First-principles data

According to PET-MAD-S 1.6 (machine-learned potential), CdZnSi2As4 (I-4) (-1% biaxial strain in the (100) plane) has an average volume per atom of 22.5 Å³ per atom.
At the PET-OMat-S (machine-learned potential) level, CoNiAgCu (Pmm2) shows an average volume per atom of 12.9 Å³ per atom.
At the r2SCAN level, ScPd2Zn2 (P-3m1) shows an average volume per atom of 17.4 Å³ per atom.
At the PET-OMAD-S (machine-learned potential) level, LiNa₅Cl₃Br₃ (#1) shows an average volume per atom of 30.2 Å³ per atom.
At the r2SCAN level, H₄PbNCl₃ (#146) (pressure: 12 GPa) shows an average volume per atom of 14.1 Å³ per atom.
According to r2SCAN, ZnAg (I41/amd) has an average volume per atom of 15.6 Å³ per atom. When ZnAg (Pm-3m) is measured, the volume is 15.72 Å³/atom (diffraction).
At the PBEsol level, Rb4AlGa3Si2Ge2 (Imm2) (+2.4% uniaxial strain along [001]) shows an average volume per atom of 29.7 Å³ per atom.
According to PBEsol, MoTi₂ (#12) has an average volume per atom of 15.9 Å³ per atom.
According to MS-B86bl, AgPt₄Sr (#216) has an average volume per atom of 18.3 Å³ per atom.
According to MACE-MPA-0+D3(BJ) (machine-learned potential), SnPtS3Se (Cm) (+3% uniaxial strain along [001]) has an average volume per atom of 21.4 Å³ per atom.
According to r2SCAN, TiZn3 (P63/mmc) has an average volume per atom of 14.4 Å³ per atom. As measured, TiZn3 (Pm-3m) has a volume of 15.20 Å³/atom (diffraction).
At the BLYP level, TiNiCuSi2 (I-4m2) shows an average volume per atom of 14.0 Å³ per atom.
According to PET-OMAD-S+D3(BJ) (machine-learned potential), ZnCd₂BeS₄ (#160) has an average volume per atom of 19.9 Å³ per atom.
At the r²SCAN+SOC level, eta-Sn₄Au (#68) shows an average volume per atom of 25.4 Å³ per atom. Measurements on Sn4Au (Aea2) find a volume of 24.84 Å³/atom (diffraction).
According to Tersoff (force field), BeO (#223) (pressure: 15 GPa) has an average volume per atom of 9.0 Å³ per atom. Measurements on BeO (P63mc) at ambient pressure find a volume of 6.90 Å³/atom (diffraction).
According to PBEsol, Cd₃ZnO₂S₂ (#5) has an average volume per atom of 18.5 Å³ per atom.